Computed values

Q: What does WC give for CuO3Y (No. 221)?
A: The formation energy is -1.91 eV per atom.

Q: What does PET-OMAD-S (machine-learned potential) give for Cu2S2Se2SnZn (No. 5)?
A: The formation energy is -0.43 eV per atom.

Task: estimate the MS-B86bl result for NiV (No. 51) (remark: doubtful: it includes the strain energy of another functional's geometry).
Answer: formation energy -0.21 eV per atom

Task: estimate the DFT-PBEsol result for GeIr3PdSi3 (No. 146).
Answer: formation energy -0.50 eV per atom

Task: estimate the r²SCAN+D3(BJ) result for In2S2Te (No. 160).
Answer: formation energy -0.59 eV per atom

Q: What does DFT-r2SCAN give for As2ILaO4 (No. 123)?
A: The formation energy is -1.71 eV per atom.

Task: estimate the DFT-PBEsol result for Ag4SrZn (No. 187).
Answer: formation energy -0.19 eV per atom

Q: What does rSCAN give for CoNiSi4 (No. 166) (remark: doubtful: it includes the strain energy of another functional's geometry)?
A: The formation energy is -0.40 eV per atom.

Task: estimate the DFT-PBEsol result for CoF6Mn (No. 148).
Answer: formation energy -2.12 eV per atom

Q: What does mBEEF give for Co4RhTa (No. 216)?
A: The formation energy is -0.20 eV per atom.

Q: What does PET-MAD-S 1.6 (machine-learned potential) give for ordered Sn1.5Ge2.5Pb3 (No. 8)?
A: The formation energy is 0.16 eV per atom.

Q: What does DFT-PBEsol give for ordered Zr0.5Ti0.5S (No. 51)?
A: The formation energy is -1.64 eV per atom.

Q: What does DFT-PBEsol give for ordered ZnSe0.5S0.5 (No. 115)?
A: The formation energy is -0.73 eV per atom.

Q: What does DFT-PBEsol give for WSn4C5 (P3m1)?
A: The formation energy is 0.83 eV per atom.

Q: What does DFT (LDA) give for Hf3Ru4Zn (R-3m) (remark: doubtful: it includes the strain energy of another functional's geometry)?
A: The formation energy is -0.59 eV per atom.

Q: What does SCAN+rVV10 give for PbSSeZn (No. 166) (remark: doubtful: it includes the strain energy of another functional's geometry)?
A: The formation energy is -0.51 eV per atom.

Q: What does DFT-r2SCAN give for Al3CoRu2 (No. 65)?
A: The formation energy is -0.67 eV per atom.

Q: What does DFT-HSE06 give for AgAu2InSn2 (No. 115) (remark: doubtful: it includes the strain energy of another functional's geometry)?
A: The formation energy is -0.13 eV per atom.

Task: estimate the DFT-r2SCAN result for AsCu3Se4 (No. 215).
Answer: formation energy -0.19 eV per atom
Experiment gives AsCu3Se4 (I-42m) a formation enthalpy of -146.3 kJ/mol (powder, 298 K, EMF).

Q: What does DFT-PBEsol give for Lu4Sc2IrO12 (P1)?
A: The formation energy is -3.01 eV per atom.

Task: estimate the PBE+U result for As3AuGd2 (No. 62).
Answer: formation energy -0.91 eV per atom

Q: What does DFT (LDA) give for ordered In0.5Al0.5S (No. 8) (remark: doubtful: it includes the strain energy of another functional's geometry)?
A: The formation energy is -0.85 eV per atom.

Task: estimate the DFT (LDA) result for Au3Ge (Pmmn).
Answer: formation energy 0.03 eV per atom

Task: estimate the DFT-PBEsol result for Fe2Np (No. 227).
Answer: formation energy 0.08 eV per atom

Q: What does DFT-PBEsol give for Ba4MgSn4Sr3 (No. 6)?
A: The formation energy is -0.65 eV per atom.

Task: estimate the vdW-DF-C09 result for F5MnMo (No. 15) (remark: doubtful: it includes the strain energy of another functional's geometry).
Answer: formation energy -2.40 eV per atom

Q: What does DFT-HSE06 give for In2IrMg4Pt (No. 187)?
A: The formation energy is -0.52 eV per atom.

Q: What does optPBE-vdW give for Al2FeMn3V2 (No. 69) (remark: doubtful)?
A: The formation energy is -0.31 eV per atom.

Task: estimate the r²SCAN-L result for Al2CS (R-3m).
Answer: formation energy -0.49 eV per atom

Task: estimate the WC result for Ag2ZnSnS4 (P-42c) (remark: doubtful: it includes the strain energy of another functional's geometry).
Answer: formation energy -0.38 eV per atom

Task: estimate the rVV10 result for ClSbSe (No. 8).
Answer: formation energy -0.61 eV per atom

Q: What does DFT-PBEsol give for Lu6Se5 (C2/m)?
A: The formation energy is -1.45 eV per atom.